Task: estimate the rev-vdW-DF2 result for α-GeS (-1.5% biaxial strain in the (100) plane).
Answer: calculated minimum direct energy gap 0.904 eV
As measured, unstrained GeS (Pnma) has a smallest direct gap of 1.7 eV (single crystal, 20 K, photoreflectance).

Task: estimate the GW (G0W0@PBE) result for GeMgN2 [P3m1] (at 6 GPa).
Answer: calculated minimum direct energy gap 1.643 eV
Experimentally, GeMgN2 (Pna21) has a band gap of 4.28 eV (film, optical transmittance).

Task: estimate the HSE06@PBE result for B12GeC2 [Cm] (+2.4% uniaxial strain along [001], other dimensions held).
Answer: calculated minimum direct energy gap 2.994 eV

Task: estimate the revPBE+SOC result for a 2D sheet of Bi2Te3 (+2.25% biaxial strain in its plane).
Answer: calculated minimum direct energy gap 0.524 eV

Q: What does PBE0 give for CdZn2SSe2 [P3m1]?
A: The calculated minimum direct energy gap is 2.894 eV.

Task: estimate the HSE06@PBE result for a 2D sheet of Ga6S3Se2Te (+1.6% uniaxial strain along a shortest lattice vector, other dimensions held).
Answer: calculated minimum direct energy gap 2.617 eV

Q: What does HSE06@PBE give for Ga8S2Se3Te3 [Pm]?
A: The calculated minimum direct energy gap is 1.141 eV.

Task: estimate the GW (G0W0@PBE) result for Bi2S3 [R-3m] (-0.75% biaxial strain in the (0001) plane).
Answer: calculated minimum direct energy gap 1.143 eV
Experimentally, Bi2S3 (Pnma) has a smallest direct gap of 1.7 eV (electrodeposited film).

Q: What does HSE06@PBE give for K2PdAs2 [Cmcm]?
A: The calculated minimum direct energy gap is 1.782 eV.

Task: estimate the HSE06 result for Hg3S2Te [C2] (+1.2% biaxial strain in the (100) plane).
Answer: calculated minimum direct energy gap 1.224 eV

Task: estimate the HSEsol result for CO6Si2 [C222].
Answer: calculated minimum direct energy gap 7.852 eV

Task: estimate the PBE+SOC result for Ag3Br2Cl2Li [P4mm] (-2% uniaxial strain along [100]).
Answer: calculated minimum direct energy gap 2.494 eV

Q: What does HSE06 give for a 2D sheet of As?
A: The calculated minimum direct energy gap is 0.679 eV.

Task: estimate the GGA-PBE result for anatase-type O2Sn.
Answer: calculated minimum direct energy gap 1.958 eV
In experiments on O2Sn (rutile, P42/mnm), the band gap is 3.7 eV (0 K).

Q: What does HSE06@PBE give for AlBiO6Sr2 [Fm-3m] (at 9 GPa)?
A: The calculated minimum direct energy gap is 2.512 eV.

Q: What does PW91 give for hexagonal TeZn [P63mc]?
A: The calculated minimum direct energy gap is 1.116 eV.
In the lab, TeZn (P63mc) shows a band gap of 2.3 eV (nanostructure, micro-photoluminescence of single nanowires at room temperature).

Q: What does PBE0@PBE give for Br2Li4Se2Sr [P4/mmm]?
A: The calculated minimum direct energy gap is 4.542 eV.

Task: estimate the WC result for ordered Mg0.5Zn0.5O [R-3m].
Answer: calculated minimum direct energy gap 2.921 eV
When Mg0.5Zn0.5O (alloy, P63mc) is measured, the band gap is 4.5 eV (film).

Q: What does GGA-PBEsol give for Al2AsIn2Sb3 [Pmm2] (+0.8% biaxial strain in the (100) plane)?
A: The calculated minimum direct energy gap is 0.188 eV.

Q: What does HSE06 give for GeN4O2Si2Zr [P1]?
A: The calculated minimum direct energy gap is 4.797 eV.

Task: estimate the PBE+D3 result for a sheet of Sb2STe2 (+0.75% biaxial strain in its plane).
Answer: calculated minimum direct energy gap 0.824 eV

Task: estimate the GGA-PBE result for Ga3LuO6 [Cm] (+2.4% biaxial strain in the (010) plane, other dimensions held).
Answer: calculated minimum direct energy gap 1.974 eV

Task: estimate the HSE03 result for geikielite (MgTiO3) [R-3] (at 10 GPa).
Answer: calculated minimum direct energy gap 5.100 eV
When MgTiO3 (R-3) at ambient pressure is measured, the band gap is 3.7 eV (298 K).

Q: What does HSE06@PBE give for GeSi5 [Pm] (+2.4% shear strain between [010] and [001])?
A: The calculated minimum direct energy gap is 1.131 eV.

Q: What does HSEsol give for CK4PbTe [R3m]?
A: The calculated minimum direct energy gap is 1.892 eV.

Q: What does AM05 give for HfO6PbSr2 [I4/m]?
A: The calculated minimum direct energy gap is 2.043 eV.

Q: What does HSE06@PBE give for BiAlO3 [R3m] (+2.4% biaxial strain in the (0001) plane)?
A: The calculated minimum direct energy gap is 4.189 eV.

Q: What does AM05 give for GeO4Ti [P312] (+1% biaxial strain in the (0001) plane)?
A: The calculated minimum direct energy gap is 3.985 eV.

Q: What does PBEsol+D3(BJ) give for Ba3CaMg2B3O9F3 [R3]?
A: The calculated minimum direct energy gap is 3.958 eV.

Q: What does GGA-PBE give for KO3Ta [Amm2]?
A: The calculated minimum direct energy gap is 2.830 eV.
In the lab, KO3Ta (Pm-3m) shows a smallest direct gap of 4.15 eV (295 K, spectroscopic ellipsometry).

Q: What does HSE06@PBE give for antipolar orthorhombic HfO2 (-0.8% biaxial strain in the (100) plane)?
A: The calculated minimum direct energy gap is 5.928 eV.
When unstrained HfO2 (monoclinic, P21/c) is measured, the smallest direct gap is 5.61 eV (powder, 300 K, diffuse reflectance).

Q: What does GW (G0W0@PBE) give for 2H-CSi (+1.2% uniaxial strain along [1-100])?
A: The calculated minimum direct energy gap is 4.887 eV.
When unstrained CSi (cubic, F-43m) is measured, the smallest direct gap is 6.0 eV (300 K).